| Crystal | Symmetry | Case | Method | Remark | Volume per atom [Å³/atom] | experiment |
|---|---|---|---|---|---|---|
| PbSi4C | Imm2 | -2.4% uniaxial strain along [010] | r²SCAN | - | 19.0 | - |
| Na2LaTlI6 | No. 146 | - | r2SCAN+D4 | - | 42.6 | - |
| Ta2CrRuN2 | P4mm | - | mBEEF | - | 11.3 | - |
| Sr2CaBN3 | No. 123 | - | PBEsol | - | 16.2 | - |
| La3AuGa2 | No. 123 | (001) plane strained biaxially by -1.5% | PET-OMat-S (machine-learned potential) | - | 26.6 | - |
| Hf3Cu2 | I4/mmm | at 4 GPa | MACE-MPA-0 (machine-learned potential) | - | 17.5 | - |
| V3Cu | No. 65 | at a pressure of 10 GPa | r²SCAN | - | 12.2 | - |
| TiSi4C5 | I-4 | - | PET-OMAD-S (machine-learned potential) | - | 10.9 | - |
| Mg3TaN3 | No. 63 | - | r2SCAN+SOC | - | 13.1 | - |
| Sr4TeSI2 | No. 10 | - | HSE06 | - | 34.8 | - |
| Ti5Ir | No. 65 | - | HSE06 | - | 15.9 | - |
| Pd4Au | No. 12 | - | PBEsol | doubtful: it relaxed to a cell whose proportions differ from the given one's by over 8% | 15.0 | - |
| Cs2TeI6 | No. 225 | - | HSE06 | - | 47.8 | - |
| MoRu2Cu | No. 139 | - | MACE-MPA-0 (machine-learned potential) | - | 13.8 | - |
| 4H-ZnS | No. 186 | ε_[0001] = -0.5%, uniaxial | PBEsol | - | 19.1 | unstrained ZnS (4-layer polytype, P63mc): volume = 19.81 Å³/atom (diffraction) |
| Cd4SnSiO8 | No. 10 | - | HSE06 | - | 11.8 | - |